Simulation summary

## SrCa2(O2)3 (P-62m)
hybrid DFT (HSE06) results
computed minimum vertical gap between the valence and conduction bands: 5.15 eV

## BaSrSn (P4/nmm, tetragonal)
hybrid DFT (HSE06) results
computed minimum vertical gap between the valence and conduction bands: 0.45 eV

## 8H-SiC (P6_3mc, hexagonal)
hybrid DFT (HSE06) results
computed minimum vertical gap between the valence and conduction bands: 4.44 eV
experiment: SiC (3C, F-43m): smallest direct gap 6.0 eV (298 K)

## K2TiSiO5 (Cmc2_1, orthorhombic)
DFT (r2SCAN) results
computed minimum vertical gap between the valence and conduction bands: 4.53 eV

## ScHfBr4F2 (P-1, triclinic)
hybrid DFT (HSE06) results
computed minimum vertical gap between the valence and conduction bands: 0.40 eV

## Li3CrI6 (C2/m, monoclinic)
r2SCAN+rVV10 results
computed minimum vertical gap between the valence and conduction bands: 1.21 eV

## Tl2TeI6 (P2_1/c, monoclinic)
hybrid DFT (HSE06) results
computed minimum vertical gap between the valence and conduction bands: 2.16 eV
experiment: optical gap 1.47 eV (optical)

## LiBF4 (Cmcm, orthorhombic)
PBE0 results
computed minimum vertical gap between the valence and conduction bands: 11.87 eV
density: 2.43 g/cm³
experiment: LiBF4 (orthorhombic): density 1.967 g/cm³